Calculations on a Cd_In center in WPt6In (space group P4/mmm, tetragonal) (1-in-4 replacement) with GGA-PBEsol yield a density of states within about 0.4 eV of the Fermi level of 0.614 states/eV per atom.
With r²SCAN, we obtain for an In_Zn center in LaPdZnGe2 (space group I-4m2, tetragonal) (1-in-5 replacement) a density of states within about 0.4 eV of the Fermi level of 0.229 states/eV per atom.
With r²SCAN, we obtain for ZnSe (space group R3m) a calculated band gap of 1.90 eV. Experiment gives ZnSe (F-43m) a band gap of 2.8 eV (bulk).
With rev-vdW-DF2, we obtain for the (100) surface of Pd5In2Ge (space group Pbam, orthorhombic) (film 14.0 angstroms in thickness) (remark: doubtful: it includes the strain energy of another functional's geometry) a surface energy of 1.16 J/m².
Calculations on ZrNb3C2N2 (space group P4/mmm, tetragonal) with r²SCAN yield a lattice constant a of 3.167 Å, a lattice constant c of 9.055 Å, a density of 7.717 g/cm³, a mean distance to the nearest neighbour of 2.222 Å and a shortest distance between two atoms of 2.198 Å.
With HSE, we obtain for a neutral N vacancy (site 2 of 3) in Ti6N5 (space group C2/m) (33-atom cell) a density of states within about 0.4 eV of the Fermi level of 0.350 states/eV per atom.
Calculations on the (110) surface of Rb2Te5 (space group C2/m, monoclinic) (film 20.2 angstroms in thickness) with sX-LDA yield an electron affinity of 2.98 eV.
With GGA-PBEsol, we obtain for the (001) surface of Pt5P2 (space group C2/c, monoclinic) (film 7.3 angstroms in thickness) a density of states within about 0.2 eV of the Fermi level of 0.527 states/eV per atom.
With rigid-ion Morse (force field), we obtain for Ge3SiO8 (space group P2/m, monoclinic) a volume of 9.1 Å³ per atom.
Calculations on a Zr_Ta center (site 3 of 4) in HfTa2WC4 (space group R3m, rhombohedral) (25% Zr doping) with AM05 yield a density of states within about 0.4 eV of the Fermi level of 0.303 states/eV per atom.
With r2SCAN+D3(BJ), we obtain for a neutral Se_S center in Ga4Se3S (space group Pmn21, orthorhombic) (supercell of 32 atoms) a mean outward shift of the defect site's first shell of neighbours of 0.036 Å and a largest shift of a host atom of 0.039 Å.
Calculations on an Ag_Au center (site 1 of 2) in AuIn2 (space group P31m, trigonal) (1-in-9 replacement) with GGA-PBEsol yield a substitution energy of 0.57 eV.
Calculations on a neutral v_Mo center (site 2 of 2) in NbMo2Se2Te4 (space group P3m1, trigonal) (supercell of 36 atoms) with r2SCAN+rVV10 yield a mean outward shift of the defect site's first shell of neighbours of -0.064 Å and a largest shift of a host atom of 0.091 Å.
With MACE-MPA-0 (machine-learned potential), we obtain for Ge3Si3N8 (space group P3, trigonal) an elastic constant C44 of 97.54 GPa, a Poisson's ratio (Hill average) of 0.266 and a Vickers hardness (empirical estimate) of 15.58 GPa.
With GGA-PBEsol, we obtain for double perovskite Sr2InReO6 (remark: without LO-TO splitting) a highest zone-center phonon of 745 cm⁻¹.
Calculations on Pt5S4Se5Te (space group P3m1, trigonal) with r2SCAN+D3(BJ) yield a density of states within about 0.4 eV of the Fermi level of 0.228 states/eV per atom.
Calculations on a neutral Al-on-Pt antisite in Sc2Pt3Al (space group R-3m) (24-atom cell, from the pure elements) with r2SCAN+rVV10 yield a formation energy of 0.63 eV.
With HSE03, we obtain for a Mg_Ta center in baddeleyite-type TaNO (1-in-8 replacement) a net spin moment of the cell of 1 μB and a largest spin moment on one atom of 0.340 μB.
With optB88-vdW, we obtain for CaMn2Bi2 (space group P21/m, monoclinic) (remark: not the ground state; doubtful: it includes the strain energy of another functional's geometry) a formation energy of -0.04 eV per atom.
With HSE, we obtain for the (100) surface of LaRhPdSi2 (space group I-4m2, tetragonal) (film 6.2 angstroms in thickness) a work function of 3.75 eV.
With LDA, we obtain for the (110) surface of Ta3MoSi2 (space group Fmm2, orthorhombic) (film 4.3 angstroms in thickness) a calculated band gap of 0.00 eV.
Calculations on a Re_Al center in rhombohedral lanthanum aluminate (1-in-8 replacement) with optB88-vdW yield a calculated widest gap near the Fermi level of 2.259 eV and a calculated gap between filled and empty levels of 0.481 eV. Experiment gives undoped LaAlO3 (R-3c) a band gap of 5.6 eV (single crystal, optical measurement).
With HSE, we obtain for Zr2FeSi2 (space group P4/mbm, tetragonal) a density of states within about 0.2 eV of the Fermi level of 0.347 states/eV per atom.
Calculations on the (001) surface of Rh2Pt5 (space group C2/m, monoclinic) (film 6.1 angstroms in thickness) with OFR2 yield a work function of 5.07 eV.